Simulation summary

Crystal & Space group & Case & Method & Remark & Result & experiment \\
\hline
α-Si3N4 & P31c, trigonal & - & r2SCAN+rVV10 & doubtful: it includes the strain energy of another functional's geometry & ΔEf -1.38 eV per atom & formation enthalpy -828.7 kJ/mol (powder, 298.15 K, fluorine combustion calorimetry) \\
ordered In0.375Ga0.625N & P3m1, trigonal & V(Ga)⁰ defect (site 1 of 5), cell size N_atoms = 48 & r²SCAN & - & mean radial displacement of the defect's first coordination shell (positive outward) 0.318 angstrom; max. displacement of host atoms 0.352 angstrom & - \\
GaInNSb & P3m1, trigonal & (11-20) face, 5.8 Å thick & PBEsol & doubtful & DOS within ~0.2 eV of EF 0.078 states/eV per atom & - \\
ε-InSe & - & Hg(In) defect (site 2 of 2), site fraction 1/16 & PET-OMat-S+D3(BJ) (machine-learned potential) & - & ΔE_sub 0.91 eV & - \\
Ge2BiSb3Te8 & Pm, monoclinic & isolated sheet, 2-layer & LDA & doubtful & work function φ 5.20 eV & - \\
FeB-type NiY & - & - & PBEsol & - & ΔEf -0.42 eV per atom & - \\
Nb2Ta2Sr4BaO15 & P3m1, trigonal & - & PBEsol & - & atomic volume 13.4 Å³/atom & - \\
GeSi2N4 & P21/m, monoclinic & - & MACE-MPA-0 (machine-learned potential) & - & atomic volume 11.2 Å³/atom & - \\